Computed values

| Crystal | Space group | System | Method | Result | expt. |
|---|---|---|---|---|---|
| CdZrO3 | Pnma | at 10 GPa | HSE06 | calculated minimum direct band gap 4.469 eV | - |
| Sc2Sb | P4/nmm | - | r2SCAN | enthalpy of formation -0.90 eV atom⁻¹ | - |
| CaAu4P2 | R-3m | - | r2SCAN | density ρ 11.07 g/cc; mean nearest-neighbour distance 2.625 angstrom; a-axis lattice constant 4.423 angstrom; lattice constant c 23.63 angstrom; average first-shell bond length around the Au site 2.848 angstrom | - |
| yttrium niobate (YNbO4) | P-4m2 | - | PET-OMat-S (machine-learned potential) | volume 11.8 A^3/atom | YNbO4 (C2/c): volume 12.22 Å³/atom (diffraction) |